Simulation summary

With non-SCC DFTB (tight binding), we obtain for SiO$_{2}$ [No. 19] (+1% biaxial strain in the (001) plane, other dimensions held) an elastic strain energy of 0.368 meV per atom and a mean in-plane stress (negative in compression) of 0.447 GPa.
With PET-OMat-S (machine-learned potential), we obtain for Cu$_{4}$PtCo$_{3}$ [No. 10] (+1.6% biaxial strain in the (001) plane) an elastic strain energy of 2.549 meV per atom and a mean in-plane stress (negative in compression) of 2.015 GPa.
Calculations on InAgTeS [No. 24] with DFT-r2SCAN yield a volume of 28.9 Å3/atom.
With DFT-HSE06, we obtain for In3Al4As4Bi3 [R3m] (at 4 GPa) a calculated energy band gap of 0.00 eV.
Calculations on Y2MnS4 [Cmc21] (spins alternating (001) planes) with TM yield a net spin moment of 0.00 μ_B/atom.
With HSE06+D3(BJ), we obtain for AsS [No. 216] a calculated energy band gap of 0.00 eV. When AsS (P21/c) is measured, the band gap is 2.4 eV (single crystal, photoconductivity threshold).
Calculations on La2NiSb [Pnma] with DFT-r2SCAN yield a N(E) within ~0.4 eV of E$_{F}$ of 0.735 states/eV per atom.
Calculations on perovskite InBiO$_{3}$ [No. 33] (+0.75% biaxial strain in the (100) plane) with DFT-r2SCAN yield a maximum distance from O to its first-shell neighbors of 2.511 angstrom and an ε$_{⊥}$ (normal to the (100) plane) of -0.711 %.
Calculations on Al$_{5}$NbTi$_{2}$ [No. 139] with optB88-vdW yield a calculated energy band gap of 0.00 eV.
With DFT-HSE06, we obtain for Cu2HgSiS2TeSe [P1] (-4.5% biaxial strain in the (001) plane) a volume of 21.5 Å3/atom.
Calculations on C$_{2}$H$_{7}$NS [No. 9] (at 3 GPa) with r2SCAN+D3(BJ) (remark: doubtful: two programs disagree under rVV10) yield a CBM effective mass of 1.17 m_e.
Calculations on LiPt$_{2}$Ca$_{2}$ [No. 71] with r2SCAN+SOC yield a N(E) within ~0.2 eV of E$_{F}$ of 0.326 states/eV per atom.
With v2-sregTM, we obtain for CI4 [Fdd2] a calculated energy band gap of 1.29 eV.
With PBEsol+DMFT, we obtain for MnFe6Ge6 [P6/mmm] (-1% uniaxial strain along [11-20]) a highest long-lived on-site d-electron moment in the paramagnetic (PM) phase of 3.636 μ_B and a maximum instantaneous local moment of a d shell of 3.762 μ_B.
With DFT-PBEsol, we obtain for InSbSe$_{2}$ [No. 12] an enthalpy of formation of -0.31 eV atom⁻¹.
With HSE06+D3(BJ), we obtain for C$_{12}$H$_{12}$O$_{4}$ [No. 12] (at 4.5 GPa) (remark: without LO-TO splitting) a top zone-centre optical mode of 3283 1/cm.
With DFT-HSE06, we obtain for GaNa$_{2}$H$_{5}$ [No. 123] a calculated energy band gap of 1.35 eV.
With DD-RSH-CAM, we obtain for TaGaBa$_{2}$O$_{6}$ [No. 225] a calculated energy band gap of 6.52 eV.
With SevenNet-0 (machine-learned potential), we obtain for Nb2Co3Mo [R-3m] a lowest zone-center optical phonon frequency (negative if imaginary) of 58.42 1/cm.
Calculations on tetragonal Rh$_{2}$MnSb with DFT-PBEsol (remark: without LO-TO splitting) yield a top zone-centre optical mode of 215 1/cm.
With DFT-PBEsol, we obtain for Lu$_{2}$MgB$_{6}$ [No. 191] (P6/mmm order with 67% unlike pairs) a N(E) within ~0.4 eV of E$_{F}$ of 0.264 states/eV per atom.
Calculations on Sr$_{2}$CaNBi [No. 123] with DFT-PBEsol yield an enthalpy of formation of -1.00 eV atom⁻¹.
Calculations on Pt$_{9}$GdMg$_{2}$ [No. 166] with DFT-PBEsol yield a N(E) within ~0.4 eV of E$_{F}$ of 0.660 states/eV per atom, a spin polarisation in the vicinity of the Fermi level of -2.54 % and a largest atomic spin magnetic moment of 6.761 μ_B.
With DFT-HSE06, we obtain for Ga$_{3}$In$_{2}$P$_{2}$Sb$_{3}$ [No. 160] (on the lattice of In2Al3P2Sb3) a calculated energy band gap of 0.00 eV.